First-principles data

r²SCAN gives trigonal AlIrAgCu in P3m1, No. 156 a density of states within about 0.2 eV of the Fermi level of 0.381 states/eV per atom, a mean Fermi velocity of 7.075 10⁵ m/s, a shear modulus (Hill average) of 66.76 GPa, a Young's modulus (Hill average) of 176.1 GPa, an elastic constant C11 of 277.4 GPa and an elastic constant C12 of 117.7 GPa.
r²SCAN predicts that tetragonal CaGe2 in I4/mmm, No. 139 has a density of states within about 0.2 eV of the Fermi level of 0.447 states/eV per atom and a mean Fermi velocity of 5.894 10⁵ m/s.
r²SCAN gives tetragonal TiNbRu2 in P4/mmm, No. 123 a density of states within about 0.2 eV of the Fermi level of 0.692 states/eV per atom and a mean Fermi velocity of 3.389 10⁵ m/s.
When unstrained Ti (P63/mmc) is measured, the plasma energy is 2.52 eV (Drude fit by eye to infrared optical constants). r²SCAN predicts that α-Ti in P6_3/mmc, No. 194 (-1.5% (0001) biaxial strain) has a density of states within about 0.2 eV of the Fermi level of 0.889 states/eV per atom, a mean Fermi velocity of 3.121 10⁵ m/s, a Drude plasma energy (mean over directions) of 3.849 eV, a Drude plasma energy (in the basal plane) of 3.741 eV, a Drude plasma energy (along c) of 4.057 eV and a resistivity times mean free path, ρλ (mean over directions) of 12.30 10⁻¹⁶ Ω m².
r²SCAN gives B1 TiC (P = 9 GPa) a density of states within about 0.2 eV of the Fermi level of 0.128 states/eV per atom, a Drude plasma energy (mean over directions) of 3.842 eV and a resistivity times mean free path, ρλ (mean over directions) of 23.14 10⁻¹⁶ Ω m².
vdW-DF gives B2 YZn in Pm-3m a density of states within about 0.2 eV of the Fermi level of 1.148 states/eV per atom and a mean Fermi velocity of 3.044 10⁵ m/s.
r²SCAN gives NaTl-type LiZn in Fd-3m a density of states within about 0.2 eV of the Fermi level of 0.291 states/eV per atom, a mean Fermi velocity of 10.66 10⁵ m/s, a shear modulus (Hill average) of 30.29 GPa, a Young's modulus (Hill average) of 74.87 GPa, an elastic constant C11 of 65.49 GPa and an elastic constant C12 of 38.12 GPa.
PBEsol predicts that β1-Cu3Al in Fm-3m (at 15 GPa) has a density of states within about 0.2 eV of the Fermi level of 0.255 states/eV per atom, a mean Fermi velocity of 11.89 10⁵ m/s, a Drude plasma energy (mean over directions) of 9.416 eV and a resistivity times mean free path, ρλ (mean over directions) of 6.743 10⁻¹⁶ Ω m².